GeSiO4 (space group P-6m2), on the lattice of HfSiO4
functional: DFT (PBEsol)
remark: doubtful
hole effective mass (harmonic mean over directions): 2.001 m0

ScHO₂ (space group Cmc2₁), at 2 gigapascals
functional: DFT-LDA
remark: doubtful
hole effective mass (harmonic mean over directions): 1.087 m0

ordered CuBr₀.₇₅Cl₀.₂₅ (space group Pm-3m)
functional: PET-MAD-S 1.6 (machine-learned potential)
remark: without LO-TO splitting
top zone-centre optical mode: 163 1/cm

CdSnSb₂ (space group R3m)
functional: SevenNet-l3i5 (machine-learned potential)
bulk modulus K: 35 GPa

WC-type molybdenum mononitride (space group P-6m2)
functional: r2SCAN meta-GGA
remark: without LO-TO splitting
top zone-centre optical mode: 504 1/cm

TaVO₅ (space group P2/m), at 10 gigapascals
functional: DFT-LDA
mean atomic volume: 11.1 Å^3/atom
expt.: TaVO5 (Pnma) at ambient pressure: volume = 16.19 Å³/atom (diffraction)

In8Se5S3 (space group Pm)
functional: PBE+D3(BJ)
mean atomic volume: 28.4 Å^3/atom

ordered Hf₀.₆Zr₀.₄N (space group R-3m)
functional: MACE-MPA-0 (machine-learned potential)
GH: 130.5 GPa
isotropic Young's modulus in the Voigt–Reuss–Hill (VRH) scheme: 336.0 GPa
C11: 434.9 GPa
C12: 172.0 GPa
C13: 191.5 GPa
C33: 392.8 GPa

SnAl₂ (space group Immm), -1.6% biaxial strain parallel to (010)
functional: DFT (PBE)
remark: doubtful
E_strain: 4.259 meV atom⁻¹

TaNb₂C₃ (space group I4/mmm)
functional: PET-MAD-S 1.6 (machine-learned potential)
ΔEf: -0.71 eV per atom

Al₆N₅Sb (space group Cm)
functional: r2SCAN meta-GGA
electronic density of states near the Fermi level (within about 0.4 eV): 0.098 states/eV per atom

rhombohedral Sb (space group R-3m), +1.5% uniaxial strain along [11-20]
functional: r2SCAN meta-GGA
remark: doubtful
electronic density of states near the Fermi level (within about 0.2 eV): 0.056 states/eV per atom

PtCu₄ (space group R-3m), +1.5% biaxial strain parallel to (0001)
functional: WC
mean atomic volume: 12.6 Å^3/atom

lithium auride (space group I4₁/amd)
functional: DFT (PBEsol)
ΔEf: -0.46 eV per atom

NbMn3P4O16 (space group Pm)
functional: PBE+U
highest spin moment of any atom: 4.620 μ_B

ordered MoSe₀.₅S₁.₅, 2D slab, εxx = +1.6%, other strain components zero, x ∥ shortest lattice vector
functional: Stillinger-Weber (force field)
E_strain: 2.346 meV atom⁻¹
in-plane uniaxial stress (+ tensile, − compressive): 1.589 N/m

PdRh2O4 (space group Fd-3m)
functional: r2SCAN meta-GGA
remark: doubtful: it includes the strain energy of another functional's geometry
ΔEf: -0.56 eV per atom

CuZr (space group Cm)
functional: r2SCAN meta-GGA
mean atomic volume: 17.3 Å^3/atom

TiVGe₄ (space group F222), -1.6% biaxial strain parallel to (001)
functional: r2SCAN meta-GGA
electronic density of states near the Fermi level (within about 0.2 eV): 0.364 states/eV per atom

CsCaH3 (space group Pm-3m)
functional: r2SCAN+D4
remark: without LO-TO splitting
top zone-centre optical mode: 1027 1/cm

gallium monotelluride, 2D slab, keeping the GaSe lattice
functional: DFT (PBE)
ionisation energy: 4.49 eV

AgSn (space group Pm-3m), on the lattice of AgPb
functional: r2SCAN meta-GGA
remark: without LO-TO splitting
top zone-centre optical mode: 46 1/cm

Cu₄VO₄ (space group I-4)
functional: PET-OMat-S (machine-learned potential)
mean atomic volume: 11.7 Å^3/atom

orthorhombic Cu₃AsS₄
functional: PBEsol+D3(BJ)
mean atomic volume: 17.4 Å^3/atom
expt.: volume = 18.46 Å³/atom (diffraction)

TiMoN (space group I-4m2), -0.8% biaxial strain parallel to (001)
functional: LAK
electronic density of states near the Fermi level (within about 0.2 eV): 0.420 states/eV per atom

TiTaO₄ (space group P-4m2), at 4 gigapascals
functional: DFT (PBEsol)
mean atomic volume: 9.9 Å^3/atom

ordered Ge₀.₂₅Si₀.₇₅O₂ (space group Immm), -0.75% biaxial strain parallel to (001)
functional: DFT (PBEsol)
E_strain: 2.587 meV atom⁻¹
direction-averaged in-plane stress σip (positive for tension): -6.204 GPa

MoSeTe, 2D slab
functional: DFT (PBE)
work function φ: 4.53 eV

BiSb₃Te₆ (space group R3m), -4.5% biaxial strain parallel to (0001)
functional: PBE+D3(BJ)
mean atomic volume: 30.5 Å^3/atom

BaZrO₂Cl₂ (space group P4mm), at 16 gigapascals
functional: HSE06@PBE
calculated band-gap energy: 4.17 eV

ordered WSe₁.₅Te₀.₅, 2D slab, isotropic in-plane strain of +1%
functional: LDA+SOC
remark: doubtful
ionisation energy: 5.25 eV

ZrSiO4 (space group F-43m), at 5 GPa
functional: PET-OMat-S (machine-learned potential)
remark: without LO-TO splitting
top zone-centre optical mode: 1111 1/cm
expt.: ZrSiO4 (zircon, tetragonal, I41/amd) at ambient pressure: highest zone-centre phonon = 1008 cm⁻¹ (Raman spectroscopy)